First-principles data

compound	symmetry	system	lab value	method	result
triclinic C4H5N3O2	P1	at 2 GPa	C4H5N3O2 (P1): a = 3.898, b = 5.723, c = 6.267 Å (single crystal, 104.8 K, single-crystal X-ray diffraction, on the paper's own axes)	r2SCAN+D3(BJ)	lattice parameter a 3.594 angstrom; cell parameter along the b axis 5.493 angstrom; unit-cell parameter c 6.140 angstrom; calculated density 1.794 g cm⁻³; average nearest-neighbor distance ⟨dNN⟩ 1.169 angstrom; shortest H–neighbor distance in the first coordination shell 1.077 angstrom
cubic LiScNiSi	F-43m	-	-	r2SCAN	lattice parameter a 5.938 angstrom; calculated density 4.399 g cm⁻³; average nearest-neighbor distance ⟨dNN⟩ 2.571 angstrom
monoclinic Ti4CoNi3Si4	Pm	-	-	r2SCAN	lattice parameter a 6.129 angstrom; cell parameter along the b axis 3.641 angstrom; unit-cell parameter c 6.951 angstrom; calculated density 5.768 g cm⁻³; average nearest-neighbor distance ⟨dNN⟩ 2.378 angstrom; ∠(a, c) of the conventional cell 90.29 degrees
rhombohedral NiB4	R-3m	-0.8% biaxial strain in the (0001) plane	-	r2SCAN	lattice parameter a 2.880 angstrom; unit-cell parameter c 15.03 angstrom; calculated density 4.705 g cm⁻³; average nearest-neighbor distance ⟨dNN⟩ 1.756 angstrom; shortest Ni–neighbor distance in the first coordination shell 2.082 angstrom; distance from Ni to its farthest first-shell neighbor 2.082 angstrom
cubic Mg2RuH6	Fm-3m	+1% uniaxial strain along [111]	-	HSE06	lattice parameter a 6.589 angstrom; calculated density 3.616 g cm⁻³; average nearest-neighbor distance ⟨dNN⟩ 1.814 angstrom; shortest Ru–neighbor distance in the first coordination shell 1.669 angstrom; distance from Ru to its farthest first-shell neighbor 1.669 angstrom; mean strain normal to the load axis -0.218 %
hexagonal PtAg5	P-62m	-	-	PBEsol	lattice parameter a 4.920 angstrom; unit-cell parameter c 4.670 angstrom; calculated density 12.46 g cm⁻³; average nearest-neighbor distance ⟨dNN⟩ 2.818 angstrom
orthorhombic Sn3Si6C	Imm2	-	-	r2SCAN	lattice parameter a 3.906 angstrom; cell parameter along the b axis 3.928 angstrom; unit-cell parameter c 28.35 angstrom; calculated density 4.097 g cm⁻³; average nearest-neighbor distance ⟨dNN⟩ 2.344 angstrom
trigonal NbWZr2S8	P3m1	-	-	r2SCAN+D3(BJ)	lattice parameter a 3.399 angstrom; unit-cell parameter c 24.61 angstrom; calculated density 4.825 g cm⁻³; average nearest-neighbor distance ⟨dNN⟩ 2.505 angstrom; shortest S–neighbor distance in the first coordination shell 2.462 angstrom; distance from S to its farthest first-shell neighbor 2.540 angstrom
tetragonal MgCd2Hg2Te5	I-4m2	-1% uniaxial strain along [001]	-	HSE06	lattice parameter a 4.650 angstrom; unit-cell parameter c 32.32 angstrom; calculated density 6.123 g cm⁻³; average nearest-neighbor distance ⟨dNN⟩ 2.826 angstrom; shortest Te–neighbor distance in the first coordination shell 2.797 angstrom; distance from Te to its farthest first-shell neighbor 2.844 angstrom
tetragonal Ga5N4P	I-4m2	+0.5% biaxial strain in the (001) plane	-	r2SCAN	lattice parameter a 3.351 angstrom; unit-cell parameter c 23.11 angstrom; calculated density 5.573 g cm⁻³; average nearest-neighbor distance ⟨dNN⟩ 2.013 angstrom; shortest P–neighbor distance in the first coordination shell 2.255 angstrom; distance from P to its farthest first-shell neighbor 2.255 angstrom
brannerite cadmium metavanadate	-	-	a = 9.37, c = 6.955 Å (powder X-ray diffraction, on the paper's own axes), density 4280 kg/m³	PBEsol	lattice parameter a 9.387 angstrom; cell parameter along the b axis 3.542 angstrom; unit-cell parameter c 6.953 angstrom; calculated density 4.855 g cm⁻³; average nearest-neighbor distance ⟨dNN⟩ 1.784 angstrom; ∠(a, c) of the conventional cell 113.4 degrees
VTe	Cmcm	-	-	PBEsol	lattice parameter a 4.206 angstrom; cell parameter along the b axis 7.225 angstrom; unit-cell parameter c 5.452 angstrom; calculated density 7.158 g cm⁻³; average nearest-neighbor distance ⟨dNN⟩ 2.750 angstrom; shortest V–neighbor distance in the first coordination shell 2.726 angstrom